Calculated properties

LaPtAuGa2 (P4/nmm), (110) surface, 6.6 Å film; DFT-HSE06 (remark: doubtful: it includes the strain energy of another functional's geometry); surface energy σ 1.20 J m⁻²
Ti<sub>3</sub>GeN (Cmcm, no. 63); DFT-r2SCAN; a 3.171 angstrom; unit-cell edge length b 10.45 angstrom; lattice constant c 8.067 angstrom
molybdenum(IV) oxide (Fm-3m, no. 225), (311) facet, 8.9 Å thick film; r2SCAN+D3(BJ)-ATM; IP 4.90 eV
YBiV<sub>2</sub>O<sub>8</sub> (I-4m2, no. 119), (100) facet, 3.6 Å thick film; DFT-HSE06; calculated direct gap E<sub>g</sub>,dir 4.745 eV [expt.: bulk Bi0.5Y0.5VO4 (alloy, I41/amd): band gap 2.7 eV (diffuse reflectance onset)]
Ta<sub>4</sub>Pt<sub>5</sub>Zn (P4/mmm, no. 123), (101) facet, 11.1 Å thick film; r2SCAN+SOC; electron work function 4.46 eV
La<sub>3</sub>RhAl<sub>3</sub>Sn<sub>2</sub> (P-62m, no. 189), (10-10) facet, 19.3 Å thick film; rev-vdW-DF2; density of states within about 0.2 eV of the Fermi energy 0.505 states/eV per atom
In<sub>2</sub>Al<sub>2</sub>PAs<sub>3</sub> (Amm2, no. 38), selenium incorporated on the arsenic sublattice (Se<sub>As</sub>) (site 1 of 2), 1 out of 12; DFT-PBEsol; substitutional energy 0.26 eV
LaMn2BSi2 (P4/mmm), Al substituting for Si, 1 in 8; r2SCAN+rVV10; density of states within about 0.4 eV of the Fermi energy 0.346 states/eV per atom; spin polarization near the Fermi level -7.52 %; total spin magnetic moment of the cell 21.37 μB; max. atomic spin moment m<sub>s</sub> 2.865 μB
AuCu<sub>8</sub>, (101) surface slab, film thickness ~10 Å, {311}-oriented with respect to the parent cubic axes; DFT-PBEsol; calculated electronic band gap 0.00 eV
HfZrAg (P4/mmm); DFT (LDA); density of states within about 0.2 eV of the Fermi energy 0.534 states/eV per atom
MgV<sub>2</sub>O<sub>4</sub> (R3m, no. 160), aluminum incorporated on the magnesium sublattice (Al<sub>Mg</sub>) (4-fold site), 1 out of 4; DFT-PBEsol; density of states within about 0.4 eV of the Fermi energy 0.510 states/eV per atom; spin polarization near the Fermi level 70.21 %; total spin magnetic moment of the cell 16.91 μB; max. atomic spin moment m<sub>s</sub> 1.738 μB
La<sub>2</sub>SbTe<sub>3</sub> (P4/nmm, no. 129), (100) facet, 8.8 Å thick film; DFT-r2SCAN; IP 4.76 eV
Pu2O3 (P-3m1), neutral Pu vacancy, 30-atom cell; DFT-PBEsol (remark: doubtful); density of states within about 0.4 eV of the Fermi energy 1.651 states/eV per atom; spin polarization near the Fermi level 100 %
CaLaGeSn (C2, no. 5); DFT-HSE06; calculated electronic band gap 0.00 eV
Pt<sub>4</sub>AuSn (P2<sub>1</sub>/m, no. 11), (001) facet, 13.8 Å thick film; DFT-HSE06; calculated electronic band gap 0.00 eV
Ti<sub>5</sub>V<sub>7</sub> (P-3m1, no. 164), zirconium incorporated on the titanium sublattice (Zr<sub>Ti</sub>) (next to 6 V), 1 out of 15; DFT-r2SCAN; a 5.059 angstrom; lattice constant c 8.193 angstrom; ⟨d<sub>NN</sub>⟩ (dopant site, 6-fold coordination) 2.687 angstrom; ΔV/V (per-atom volumes) 0.811 %
monoclinic Nb<sub>6</sub>C<sub>5</sub>, hafnium incorporated on the niobium sublattice (Hf<sub>Nb</sub>) (site 1 of 2), 1 out of 18; r2SCAN+SOC; density of states within about 0.4 eV of the Fermi energy 0.322 states/eV per atom
MnFeS<sub>3</sub> (P2<sub>1</sub>/m, no. 11), (010) facet, 11.3 Å thick film; DFT-HSE06 (remark: doubtful: it includes the strain energy of another functional's geometry); surface energy σ 0.79 J m⁻²
stannite AZTS, titanium incorporated on the tin sublattice (Ti<sub>Sn</sub>), 1 out of 4; DFT-r2SCAN; a 5.478 angstrom; lattice constant c 12.07 angstrom; ⟨d<sub>NN</sub>⟩ (dopant site, 4-fold coordination) 2.290 angstrom; ΔV/V (per-atom volumes) -1.240 %
Al5NP4 (I-4), neutral Al vacancy (next to 4 P), 30-atom cell, from the pure elements; DFT-PBEsol; E<sub>form</sub> 4.82 eV
B<sub>2</sub>NP (Pmc2<sub>1</sub>, no. 26), (110) facet, 5.0 Å thick film; DFT-PBEsol; IP 5.34 eV
ordered Mg<sub>0.5</sub>Zn<sub>0.5</sub>La (Fm-3m, no. 225), (110) facet, 13.4 Å thick film; DFT-PBEsol; electron work function 3.30 eV
Co<sub>3</sub>Zn (P-6m2, no. 187), (11-20) facet, 7.5 Å thick film; DFT-r2SCAN; net magnetization 1.33 μ_B/atom
Ti<sub>3</sub>InN (R-3m, no. 166), boron incorporated on the nitrogen sublattice (B<sub>N</sub>), 1 out of 7; DFT-r2SCAN; a 5.939 angstrom; lattice constant c 7.272 angstrom; ⟨d<sub>NN</sub>⟩ (dopant site, 6-fold coordination) 2.161 angstrom; ΔV/V (per-atom volumes) 1.214 %
Al<sub>2</sub>Mo<sub>5</sub> (R-3m, no. 166); DFT-HSE06; E<sub>form</sub> -0.07 eV per atom
rock-salt indium monoarsenide, neutral indium vacancy defect (Vac<sub>In</sub>), 32-atom host supercell; DFT-r2SCAN; density of states within about 0.4 eV of the Fermi energy 0.533 states/eV per atom
Li<sub>6</sub>Be<sub>3</sub>Si<sub>2</sub>Ge (Imm2, no. 44); HSEsol; calculated electronic band gap 0.64 eV
Ta3N5 (Cmcm), Ru substituting for Ta (site 2 of 2), 1 in 18; DFT-HSE06; substitutional energy 6.07 eV
CaAgF<sub>4</sub> (I4/mcm, no. 140), chlorine incorporated on the fluorine sublattice (Cl<sub>F</sub>), 1 out of 16; DFT-PBEsol (remark: doubtful: it relaxed to a cell whose proportions differ from the given one's by over 8%); density of states within about 0.4 eV of the Fermi energy 0.439 states/eV per atom
Ca2LaAlN (P4/mmm), neutral La-on-Ca antisite, 30-atom cell; DFT-r2SCAN; average outward displacement of the defect's nearest neighbors -0.012 angstrom; maximum change in position of a host atom 0.083 angstrom
TaPt8 (I4/mmm), (001) surface, 7.8 Å film; DFT-HSE06; electron work function 5.28 eV
CoPd<sub>3</sub> (P4/mmm, no. 123), (110) facet, 7.6 Å thick film; DFT-r2SCAN; net magnetization 0.78 μ_B/atom